Computed values

Crystal  Symmetry  Case  Method  Remark  ΔE_f [eV atom⁻¹]  measured
ordered Hf₀.₅Zr₀.₅N  P-6m2  P-6m2 configuration, 25% heteroatomic pairs  r2SCAN  doubtful: it includes the strain energy of another functional's geometry  -1.96  -
GaAlNSb  Pmm2  -  PBE  -  -0.14  -
Si₃CGe₂  I-4m2  -  optB88-vdW  doubtful: it includes the strain energy of another functional's geometry  0.28  -
SnBi2S2Te2  I-4m2  -  PBE  -  -0.13  -
Mo-Fe-Pt compound MoFePt₂  Pmmm  -  PBEsol  -  -0.25  -
ordered Ga₀.₈In₀.₂As  R3m  -  PBE  -  -0.31  -
ordered In₀.₂Ga₀.₈As₀.₅Sb₀.₅  Cm  -  r2SCAN  doubtful: it includes the strain energy of another functional's geometry  -0.30  -
WTaTe4  P-6m2  -  r2SCAN  doubtful: it includes the strain energy of another functional's geometry  -0.24  -
ordered Hf₀.₅Zr₀.₅Se₂  Pmmn  -  PBEsol  -  -1.07  -
Na-Y-Zn-In compound NaY₂Zn₈In  Pmm2  -  vdW-DF-C09  -  -0.22  -
Pb₂HfSnO₆ (lead hafnium tin oxide)  P4/mmm  -  PBE  -  -1.96  -
ordered Sc₀.₆Al₀.₄N  I4/mmm  -  PBEsol  -  -1.67  -
PbSnZr₂O₆ (lead tin zirconium oxide)  P4/mmm  -  PBE  -  -2.40  -
Nb₂W₂MoS₁₀ (niobium tungsten molybdenum sulfide)  -  atomically thin sheet  r2SCAN  -  -1.04  -
YSnPBr  R3m  -  r2SCAN+rVV10  doubtful: it includes the strain energy of another functional's geometry  -1.09  -
ordered ZnS₀.₅Se₀.₅  Cm  -  MACE-MPA-0 (machine-learned potential)  -  -0.76  -
CdZnV₂O₇ (cadmium zinc vanadium oxide)  C2  -  PBE  doubtful: it includes the strain energy of another functional's geometry  -1.96  -
AgLiCl₂ (silver lithium chloride)  R-3m  -  PET-MAD-S 1.6 (machine-learned potential)  -  -1.36  -
NaVSe2  R-3m  -  LDA  doubtful: it includes the strain energy of another functional's geometry  -0.80  -
Co₂NCl  P3m1  -  PBEsol  doubtful: it includes the strain energy of another functional's geometry  0.01  -
ZrSi₂N₄  P2₁/m  -  PBE  doubtful: it includes the strain energy of another functional's geometry  -1.21  -
Mn2FeNi  P4/mmm  -  PBE+rVV10L  -  0.05  -
PtCu3  Pm-3m  -  SevenNet-l3i5 (machine-learned potential)  -  -0.17  formation enthalpy -43.19 kJ/mol, or -0.1119 eV/atom (powder, direct synthesis calorimetry)
Mg2SnO4  P-3m1  -  MACE-MPA-0 (machine-learned potential)  -  -2.21  -